Crystal  Space group  Theory  Mean atomic volume [Å³/atom]  experiment
tetragonal TaWMo  I4mm  r2SCAN+rVV10  16.3  -
Ag  Fm-3m  r2SCAN+rVV10  16.9  volume = 17.06 Å³/atom (diffraction)
Ce3HfO8  Pm-3m  r²SCAN  12.7  -
trigonal TiCuAl  P3m1  EAM (force field)  15.7  -
Pd2Ni3  C2/m  PBE  12.8  -
trigonal Pb3SeTe2  P-3m1  MACE-MPA-0 (machine-learned potential)  33.6  -
trigonal Ga12Te9SeS2  P31m  PBE+D3(BJ)  28.1  -
trigonal Cd6Te5Se  P31m  PBE  35.3  -
tetragonal chromium tantalate (CrTaO4)  I4_1md  MACE-MPA-0 (machine-learned potential)  11.3  -
Cd2ZnS2Se  P3m1  PET-MAD-S 1.6+D3(BJ) (machine-learned potential)  24.1  -
monoclinic W4Mo  C2/m  MACE-MPA-0 (machine-learned potential)  16.0  -
trigonal InGaSe2  P-3m1  PBE+D3(BJ)  26.9  -
orthorhombic LaSc2S3  Immm  PBE  20.4  -
monoclinic titanium orthosilicate (TiSiO4)  C2  rigid-ion Morse (force field)  20.0  -
rhombohedral Ga5P2As2Sb  R3m  MACE-MPA-0 (machine-learned potential)  23.6  -
GeC3  P-4m2  SCAN  8.7  -
Sc3InGaN5  Cm  PBE  11.5  -
cubic CsRbCd2Br6  Fm-3m  PET-OMat-S (machine-learned potential)  35.2  -
monoclinic Al5Ga3P7Sb  Cm  SevenNet-0 (machine-learned potential)  21.7  -
monoclinic Hf2TaS2Se4  Cm  PBE+D3(BJ)  22.2  -
rock-salt cesium iodide  -  PBEsol  55.8  CsI (Pm-3m): volume = 47.62 Å³/atom (diffraction)
Ge3Sn3Si2  Cm  GFN1-xTB (tight binding)  27.8  -
InAlN2  P3m1  optB88-vdW  13.4  -
triclinic NbSeSBr2  P-1  PET-OMat-S+D3(BJ) (machine-learned potential)  24.6  -
monoclinic HfNbO4  P2_1/c  PBE  12.4  -
HfGeTe4  Cmc21  PBE  31.5  volume = 29.03 Å³/atom (290 K, diffraction)
trigonal tin carbide (SnC)  P3m1  PET-OMat-S (machine-learned potential)  16.9  -
monoclinic Cr3Te4  -  PBE  24.7  -
orthorhombic Ca2Zr2SO5  Pmn2_1  PBE  14.8  -
La2Zn6PbSi3  P-6m2  r²SCAN  19.6  -
orthorhombic TiNiSi2  Pmmn  PET-OMat-S (machine-learned potential)  13.6  -
orthorhombic Li4C2PN3  Amm2  PET-OMat-S (machine-learned potential)  14.7  -